Simulation summary

compound, symmetry, system, functional, remark, result, lab value
Ge6 S3 Se2 Te1, #8, +2.4% biaxial strain in the (001) plane, GGA-PBEsol, -, maximum distance from S to its first-shell neighbors 3.081 Å; strain perpendicular to the (001) plane -1.486 %, -
Co3 Cu3 Fe2, #115, +2% uniaxial strain along [110], EAM (force field), -, "ΔE vs. the undeformed cell 1.514 meV per atom; uniaxial stress (+ tensile, − compressive) 1.850 GPa", -
Hf1 Pt1 S6 Ti1, #8, -, HISS, -, calculated minimum direct band gap 1.873 eV, -
Ca1 Pd1 Si1, #14, -, MS0, -, average DOS within approximately ±0.4 eV of the Fermi level 0.358 states/eV per atom, -
In2 N1 Ti6, #164, at 1.5 GPa, r²SCAN+SOC, -, atomic volume 16.0 Å³/atom, -
Au1 Cu4 Er1, #216, -, GGA-PBEsol, -, atomic volume 14.3 Å³/atom, -
Be4 Ge1 Os1, #216, -, optPBE-vdW, -, lowest zone-center optical phonon frequency (negative if imaginary) 163.4 cm^-1, -
BiAsSe3, P21/m, -, r²SCAN, -, calculated E_gap 0.72 eV, -
As1 Au1 S1, #29, -, rev-vdW-DF2, -, atomic volume 21.9 Å³/atom, -
Ni, R-3m, -, r²SCAN, -, elastic tensor component C12 154.9 GPa; elastic tensor component C13 116.7 GPa; elastic tensor component C33 395.3 GPa; elastic tensor component C44 82.84 GPa; maximum local spin moment 0.799 Bohr magnetons; VRH Poisson's ratio 0.291, "Ni (Fm-3m): ordered moment = 0.62 μB (for Ni, neutron scattering); Ni (fcc, Fm-3m): Poisson's ratio = 0.3"
B2 RuGa, -, "+1.5% biaxial strain in the (001) plane, other dimensions held", HSE06, -, calculated E_gap 0.00 eV, -
Bi1 In2 Pd4 Sb1 Zr4, #82, +1.5% biaxial strain in the (001) plane, HSE06, -, calculated minimum direct band gap 0.559 eV; ΔE vs. the undeformed cell 5.444 meV per atom; mean in-plane stress (negative in compression) 2.773 GPa, -
Pb3Sc2O6, I4/mmm, -, r²SCAN, -, reciprocal of the direction-averaged inverse hole effective mass 0.972 m₀, -
Hf2 Os1 V3, #166, -, WC, -, E_form -0.36 eV per atom, -
Np1 Si3, #123, +2.4% biaxial strain in the (001) plane, OFR2, -, atomic volume 16.4 Å³/atom, -
F6 Li1 Sb1, #225, -, SCAN+rVV10, -, electron effective mass m* 1.01 m₀, -
boron subarsenide (B6As), -, -, LDA, doubtful, reciprocal of the direction-averaged inverse hole effective mass 0.783 m₀, -
Fe1 Ge2, #123, no spin, r²SCAN, -, atomic volume 14.2 Å³/atom, -
Cu1 Fe1 Hf4 P2, #6, +1% uniaxial strain along [001], GGA-PBEsol, -, calculated E_gap 0.00 eV, -
Au1 Cl4 K1, #14, +1.6% uniaxial strain along [010], WC, doubtful, reciprocal of the direction-averaged inverse hole effective mass 3.019 m₀, -
Mo1 O6 Sn2, #136, -, PET-OMat-S (machine-learned potential), -, elastic tensor component C44 50.11 GPa; VRH Poisson's ratio 0.331; polycrystalline longitudinal sound velocity 6.623 km s⁻¹; S-wave velocity of the polycrystalline material 3.329 km s⁻¹; Debye temperature (elastic) 480.5 K, -
N3 Sc1 Sn2, #164, -, HSE06, -, E_form -0.06 eV per atom, -
Cu1 Hf1 In1 Pd1, #216, -, HSE06, -, average DOS within approximately ±0.2 eV of the Fermi level 0.261 states/eV per atom; Fermi-surface average of vF 6.495 10⁵ m/s, -
V3B2, P4/mbm, +1.6% biaxial strain in the (001) plane, GGA-PBEsol, -, index of refraction at 589 nm 3.528; index of refraction at 193 nm 1.413, -
Fe3 Ni1 Pd2, #74, -, PET-OMat-S (machine-learned potential), -, atomic volume 13.0 Å³/atom, -
C1 O3 Pb1, #59, at 4 GPa, r²SCAN+rVV10, -, atomic volume 11.4 Å³/atom, C1 O3 Pb1 (Pnma) at ambient pressure: volume = 13.54 Å³/atom (diffraction)
Ta2FeSi2, P4/mbm, at 6 GPa, GGA-PBEsol, -, atomic volume 13.7 Å³/atom, -
Pb3 Se2 Sn2 Te3, #166, -, PET-OMat-S (machine-learned potential), -, atomic volume 32.2 Å³/atom, -
Rb1 Se2 Yb1, #166, -0.5% biaxial strain in the (0001) plane, r²SCAN, 4f levels left out, ΔE vs. the undeformed cell 0.423 meV per atom; mean in-plane stress (negative in compression) -0.457 GPa, -
Ru2 Ta1, #181, -, PET-MAD-S 1.6 (machine-learned potential), -, lowest zone-center optical phonon frequency (negative if imaginary) -37.75 cm^-1, -
ordered In0.5Al0.5P0.5As0.5, #25, -1.5% uniaxial strain along [001], GGA-PBEsol, doubtful, "relative permittivity εr (electronic contribution, averaged over directions) 10.61; mean long-wavelength refractive index 3.257", -
Co2 Ge1 Mn1, #225, "+1.6% biaxial strain in the (001) plane, other dimensions held", HSE06, -, calculated E_gap 0.00 eV, "unstrained Co2 Ge1 Mn1 (L21 Heusler, Fm-3m): band gap = 0 eV (metallic, no gap)"